First-principles data

PBE+U gives Mn₃ZrLi₂O₈ (space group Cc) a lattice constant a of 5.849 Å, a b lattice parameter of 10.61 Å, a c-axis length of 9.828 Å and a lattice parameter β (conventional cell) of 90.10 deg.
WC predicts that PtNi6 (space group C2/m) (spins ferromagnetic) has a mean density of states in a window of roughly ±0.4 eV centred on E_F of 1.483 states/eV per atom, a near-E_F spin polarization of -56.72 % and a largest on-site spin moment of 0.683 Bohr magnetons.
rVV10 gives rock-salt PbTe (space group Fm-3m) a calculated electronic band gap of 0.77 eV. Measurements on it find a band gap of 0.31 eV (rock salt, 300 K).
mBJ predicts that Al₃InO₆ (space group Cm) (-0.5% biaxial strain parallel to (001)) has a calculated electronic band gap of 4.93 eV.
r²SCAN+rVV10 predicts that W₃Nb (space group Ama2) has a volume of 16.6 Å³/atom.
DFT (PBEsol) predicts that PbTiBa₂O₆ (space group Fm3̄m) (remark: doubtful: the cell's symmetry or starting geometry may have kept it from a lower structure) has an isotropic shear modulus μ (Hill approximation) of 85.30 GPa and a Young's modulus E in the Hill approximation of 214.6 GPa.
DFT (PBEsol) predicts that AlGa₃P₄ (space group P4̄m2) (remark: without LO-TO splitting) has a highest optical phonon frequency at Γ of 451 cm^-1.
HSE06@PBE predicts that SnCaCs₂Br₆ (space group P4/mmm) (P = 0.5 GPa) has a calculated electronic band gap of 1.68 eV.
DFT (PBE) predicts that TlCaCl3 (space group Pm-3m) has a lowest ω_opt(Γ) (< 0 if imaginary) of -43.21 cm^-1.
r2SCAN meta-GGA predicts that InAuMn₆C₂ (space group P4/mmm) has a N(E_F) of 0.415 states/eV per atom, a near-E_F spin polarization of -11.51 % and a largest on-site spin moment of 3.042 Bohr magnetons.
DFT-LDA predicts that MnCdS₂ (space group C2/m) has a calculated electronic band gap of 0.58 eV. As measured, Mn0.5Cd0.5S (alloy) has an optical gap of 2.24 eV (powder, direct-gap plot, (αhν)^2, diffuse reflectance Tauc plot).
LDA (VWN) gives chromium(III) oxide chloride (space group P2/c) a magnetic moment per atom of 0.00 Bohr magnetons per atom.
DFT (PBE) predicts that Au₂CsBr₃ (space group Cmcm) (lattice parameters set to CsAu₂I₃ values) has a mean NN distance of 2.856 Å and an average first-shell bond length around the Br site of 2.896 Å.
HSE03 gives GeSiC₂ (space group P6₃mc) (lattice parameters set to TiSiC₂ values) a calculated electronic band gap of 2.56 eV.
r2SCAN meta-GGA gives In₄Sb₃P (space group P4̄3m) (remark: doubtful: so small a gap may close between the k-points) a calculated electronic band gap of 0.05 eV.
WC gives RuRe (space group P3m1) (+1.5% biaxial strain parallel to (0001)) a calculated electronic band gap of 0.00 eV.
DFT-LDA gives WSSe (space group P6̄m2) a calculated smallest valence-to-conduction band gap at the same k-point of 0.986 eV. As measured, WSSe (alloy, P63/mmc) has an optical gap of 1.77 eV (1 layer, micro-photoluminescence peak).
optB88-vdW predicts that Fe2Co2N (space group P4/mmm) has a mean density of states in a window of roughly ±0.2 eV centred on E_F of 0.989 states/eV per atom, a near-E_F spin polarization of -32.68 % and a largest on-site spin moment of 2.289 Bohr magnetons.
GLLB-SC gives SnNCl (space group P3m1) a calculated electronic band gap of 2.23 eV.
DFT-LDA predicts that Sc₃Y₂N₅ (space group R3̄m) has a lattice constant a of 3.249 Å, a c-axis length of 39.79 Å, a theoretical density of 5.240 g/cc, a mean NN distance of 2.279 Å, a shortest Y–neighbor distance in the first coordination shell of 2.356 Å and a largest Y–ligand distance in the first coordination shell of 2.356 Å.
DFT (PBE) predicts that WTiO₅ (space group Amm2) has a volume of 13.3 Å³/atom.
DFT (PBEsol) predicts that SrCaO₂ (space group P4/mmm) (remark: doubtful: the cell is unstable against strain in DFT) has an elastic modulus C11 of 255.2 GPa, an elastic modulus C12 of 96.16 GPa, an elastic modulus C13 of -23.50 GPa, an elastic modulus C33 of 128.0 GPa and an elastic modulus C44 of -28.56 GPa.
PET-OMat-S (machine-learned potential) gives InGaN2 (space group P-4m2) (+5.4% shear strain between [110] and [001]) a strain energy of 12.99 meV/atom and a stress in shear of 5.573 GPa.
r2SCAN meta-GGA predicts that IrTi₃Si₄ (space group Pm) (-0.5% biaxial strain parallel to (001)) has a largest Ir–ligand distance in the first coordination shell of 2.648 Å and an out-of-plane strain normal to (001) of 0.620 %.